* octalithium stannate (space group No. 148): PBEsol a-axis length 5.457 angstrom, cell parameter along the c axis 15.28 angstrom, volumetric mass density 3.418 g/cm3, mean nearest-neighbor separation 1.923 angstrom, minimum first-shell distance around O 1.875 angstrom, maximum distance from O to its first-shell neighbors 2.119 angstrom; vs experiment: a = 5.464, c = 15.267 Å (diffraction)
* B2C2Y (space group No. 127): PBE DOS near EF (about ±0.2 eV) 0.184 states/eV per atom
* GeSiV (space group No. 43), under uniaxial strain of -0.75% in the [100] direction: r²SCAN calculated electronic band gap 0.00 eV
* LaNi3 (space group R-3m): PBEsol atomic volume 14.6 A^3/atom; vs experiment: volume 15.56 Å³/atom (diffraction)
* Co8NbTi2W (space group No. 25), (010)-plane biaxial strain: -1%: PBEsol (remark: doubtful) net spin moment 0.14 μB per atom
* lead indium niobate (space group No. 38): revPBE (remark: doubtful: it includes the strain energy of another functional's geometry) formation energy per atom -1.63 eV per atom
* Cr2AlAs (space group P21), +3% biaxial strain in the (100) plane: rSCAN DOS near EF (about ±0.2 eV) 0.709 states/eV per atom, spin polarization near EF 3.09 %, largest atomic spin magnetic moment 2.078 Bohr magnetons
* zinc silicon nitride (space group No. 160), using the ZnGeN2 cell parameters: PBE (remark: doubtful: the gap is so narrow that the bands may be crossed or inverted) calculated electronic band gap 0.14 eV
* NNbTa (space group No. 8), (001)-plane biaxial strain: -1.6%: LDA calculated electronic band gap 0.00 eV
* AsAuClSb (space group No. 160): PET-MAD-S 1.6 (machine-learned potential) minimum optical phonon frequency ω_min at the Γ point (imaginary modes negative) 65.73 cm^-1
* ordered Hf0.5Zr0.5N (space group No. 129): PBEsol atomic volume 11.6 A^3/atom
* SnPb3C2Ge2 (space group P3m1): optB88-vdW DOS near EF (about ±0.2 eV) 0.361 states/eV per atom
* ClLi4P (space group No. 166), (0001)-plane biaxial strain: +2%: LDA hole effective mass (harmonic mean over directions) 0.454 m_e, E(ε) − E(0) 3.533 meV per atom, average in-plane stress (tensile positive) 1.591 GPa
* ZrPb3S8, sheet, on the lattice of ZrSn3S8: HSE06 calculated electronic band gap 0.66 eV
* S3SeTiW (space group No. 156): LDA (remark: doubtful) DOS near EF (about ±0.2 eV) 0.282 states/eV per atom
* In3N4Y (space group No. 221): WC Hill-averaged shear modulus GH 103.7 GPa, E_VRH 256.9 GPa, stiffness matrix element C11 286.4 GPa, stiffness matrix element C12 102.9 GPa, stiffness matrix element C44 112.5 GPa
* zincite (zinc oxide), under uniaxial strain of +2% in the [11-20] direction: PET-MAD-S 1.6 (machine-learned potential) atomic volume 11.9 A^3/atom; vs experiment: unstrained ZnO (P63mc): volume 11.90 Å³/atom (293 K, diffraction)
* Al3O6Sc (space group No. 146): WC (remark: doubtful) hole effective mass (harmonic mean over directions) 1.056 m_e
* Rb2AgInBr6 (space group Fm-3m), on the lattice of Cs2AgInBr6: PET-OMAD-S (machine-learned potential) incompressibility 24 GPa
* rock-salt scandium nitride (space group No. 225): PBEsol (remark: doubtful) mean nearest-neighbor separation 2.236 angstrom, mean distance between the scandium site and the 6 closest atoms 2.236 angstrom
* GeSi2O6 (space group C222), +1% biaxial strain in the (010) plane: SevenNet-l3i5 (machine-learned potential) E(ε) − E(0) 1.629 meV per atom, average in-plane stress (tensile positive) 1.758 GPa
* ordered Ba0.5Sr0.5HfO3 (space group No. 123), under uniaxial strain of +2% in the [110] direction: r²SCAN E(ε) − E(0) 4.355 meV per atom, uniaxial stress (tension positive) 5.132 GPa
* NaSe2V (space group No. 166), using the NaInSe2 cell parameters: PBEsol mean nearest-neighbor separation 2.771 angstrom, mean distance between the vanadium site and the 6 closest atoms 2.643 angstrom
* Ag3Co (space group No. 65): EAM (force field) (remark: without LO-TO splitting) ω_max(Γ) 220 cm^-1
* MgZn3O4 (space group Pm), +0.75% biaxial strain in the (010) plane: r²SCAN calculated direct gap Eg,dir 1.584 eV; vs experiment: MgZn3O4 (alloy, P63mc): band gap 3.83 eV (film, optical absorption)
* NiPSc (space group No. 216): LDA Hill-averaged shear modulus GH 86.37 GPa, E_VRH 219.4 GPa, stiffness matrix element C11 266.0 GPa, stiffness matrix element C12 105.8 GPa, stiffness matrix element C44 90.83 GPa
* ordered CuGa0.5Al0.5O2 (space group No. 164): MACE-MPA-0+D3(BJ) (machine-learned potential) atomic volume 10.6 A^3/atom
* Ag2F7NiZn (space group No. 74): r²SCAN net spin moment 0.00 μB per atom
* O10Ta3V (space group No. 38), (001)-plane biaxial strain: -0.8%: PET-OMAD-S (machine-learned potential) atomic volume 16.1 A^3/atom
* calcium orthogermanate (space group No. 55): PBE electron band mass 0.39 m_e
* Bi3N3O4Ta2 (space group No. 119): r²SCAN volumetric mass density 11.02 g/cm3, mean nearest-neighbor separation 2.156 angstrom, a-axis length 3.794 angstrom, cell parameter along the c axis 22.92 angstrom, mean first-shell distance at the Bi site 2.788 angstrom
* ordered Ta0.5Nb0.5SSe (space group No. 156): vdW-DF-cx DOS near EF (about ±0.2 eV) 0.854 states/eV per atom